First-principles data

ordered GaP0.5As0.5 (space group C2) was studied in PBE, where its volume per atom equals 22.2 Å3/atom. SiGe2N4 (space group Fd-3m) was studied in PET-MAD-S 1.6 (machine-learned potential), where its volume per atom equals 9.3 Å3/atom. Within PBE, ordered SnS0.5Se0.5 (space group Pmn2_1) is found to have a volume per atom of 27.0 Å3/atom. Within PBEsol, ordered Sn0.5Si0.5O2 (space group C222_1) is found to have a volume per atom of 16.1 Å3/atom. Within SevenNet-0+D3(BJ) (machine-learned potential), B20 CoSi (space group P2_13) is found to have a volume per atom of 10.5 Å3/atom. Within SevenNet-l3i5 (machine-learned potential), PbCSi6 (space group R3m) is found to have a volume per atom of 19.8 Å3/atom. Within PBEsol, Cd3SSe2 (space group Cm) is found to have a volume per atom of 27.1 Å3/atom. Sn4GeCSi10 (space group Cm) was studied in SevenNet-0 (machine-learned potential), where its volume per atom equals 22.1 Å3/atom. Within PET-MAD-S 1.6 (machine-learned potential), ordered Mg0.8Cd0.2Se (space group R3m) is found to have a volume per atom of 26.9 Å3/atom. As measured, BiTaO4 (Pnna) has a volume of 13.72 Å³/atom (diffraction). Within PBE, BiTaO4 (space group I4_1/amd) is found to have a volume per atom of 16.2 Å3/atom. Within CHGNet 0.3.0+D3(BJ) (machine-learned potential), ordered Mg0.5Zn0.5O (space group R-3m) is found to have a volume per atom of 9.6 Å3/atom. Experimentally, HgTe (F-43m) has a volume of 33.70 Å³/atom (diffraction). cubic HgTe (space group F-43m) was studied in PBE+D4, where its volume per atom equals 35.1 Å3/atom.